Computed values

crystal	space group	system	method	remark	theoretical smallest direct gap [eV]	experiment
platinum(IV) sulfide	Pbca	2D sheet, 3-layer-thick film	sX-LDA	-	2.351	-
indium sulphide	Cmc21	-	HSE06+D3	-	2.490	In2S3 (β, I41/amd): smallest direct gap 2.03 eV (300 K, optical)
SnGeTe2	Pmc21	sheet, 3 layers	DFT-r2SCAN	-	0.496	-
antifluorite lithia	-	-	DFT-HSE06	-	7.193	-
scheelite-type BiF4Li	-	(1 0 1) face, film 14.3 angstroms in thickness	HSE03	-	6.094	-
As2Cs2In2O	C2/m	(0 1 0) face, film 4.3 angstroms in thickness	DFT-HSE06	-	1.393	-
Pb4S3Se2Sn	Imm2	(0 1 0) face, film 11.9 angstroms in thickness	EV93	-	1.432	-
Pb2SrTe3	P-3m1	(10-10) face, film 11.9 angstroms in thickness	DFT-HSE06	-	1.287	-
Pb4S2SeTe	R-3m	(10-10) face, film 3.7 angstroms in thickness	DFT-HSE06	-	1.093	-
BrMgSbSe2	C2/m	(1 1 0) face, film 11.3 angstroms in thickness	DFT (LDA)	-	1.651	-
Cd3SSeTe	Imm2	-	WC	-	0.360	-
Ca2LaBiO6	R-3	(11-20) surface, 6.0 Å film	DFT-r2SCAN	-	1.847	-
SrTiO3	R-3	(11-20) surface, 10.7 Å film	DFT-r2SCAN	-	3.910	bulk SrTiO3 (cubic perovskite, Pm-3m): smallest direct gap 3.77 eV (single crystal, 300 K, spectroscopic ellipsometry)
GaInSSe	P3m1	2D sheet, 4-layer-thick film	PBEsol+D3(BJ)	-	0.944	-
ordered Zr0.5Ti0.5Se2	C2/m	-	HSE06+D3(BJ)	-	0.445	-
C4Mo2SiZr	P3m1	(11-20) face, film 6.8 angstroms in thickness	HISS+SOC	doubtful	0.501	-